DFT results

Nb3VTa2C6 (space group C2/m); DFT-PBEsol; volume per atom: 11 Å³/atom
Zn2Hg3MgS6 (space group P3m1); HSE06@PBE; theoretical smallest direct gap: 1.224 eV
GaInAs2 (space group P3m1); DFT-r2SCAN; volume per atom: 26 Å³/atom
In4S3Se3 (space group R32); PET-MAD-S 1.6 (machine-learned potential); lowest optical-branch frequency at the BZ center (negative for an imaginary mode): 53.31 cm^-1
RuSe2 (ruthenium diselenide) (space group Pnnm); DFT-HSE06; theoretical band gap E_g: 1.4 eV [experimental value: RuSe2 (Pa-3): band gap 0.9 eV]
LaB6 (space group Pm-3m); PET-OMat-S (machine-learned potential); volume per atom: 10 Å³/atom [experimental value: volume 10.26 Å³/atom (diffraction)]
MoMn5O8 (space group C2); PBE+U; magnetic moment: 0.4 μ_B/atom
Mo3NbS7Se (space group Pm), under biaxial strain of +1.5% in the (001) plane; r2SCAN+D3(BJ); longest Mo–neighbour distance in the first coordination sphere: 2.543 angstrom; out-of-plane strain ε_⊥ for the (001) orientation: -0.494 %
MgCaF4 (space group Cmcm); DFT-r2SCAN; theoretical band gap E_g: 6.5 eV
Ga2Tl2SSe3 (space group P3m1), at p = 1 GPa; DFT (LDA); volume per atom: 25 Å³/atom
Ni7Si4 (space group P-6m2); DFT-PBEsol; B_0: 207 GPa
InZnAlO4 (space group R3m); DFT-PBEsol; conduction-band effective mass: 0.26 m₀
L12 Ni3Pd (space group Pm-3m), spins ferromagnetic; DFT-PBEsol; theoretical band gap E_g: 0.0 eV
Nb3TaN4 (space group Pmm2); DFT-PBEsol; lattice parameter a: 2.933 angstrom; unit-cell parameter b: 5.723 angstrom; cell length c: 5.077 angstrom; density: 10.05 g/cc; average nearest-neighbour interatomic distance: 2.211 angstrom; shortest Ta–neighbor distance in the first coordination shell: 2.206 angstrom
NbSiC2 (space group P63mc); DFT-PBE; average DOS within approximately ±0.2 eV of the Fermi level: 0.409 states/eV per atom
TiZrHfN3 (space group P3m1); DFT-PBEsol; volume per atom: 11 Å³/atom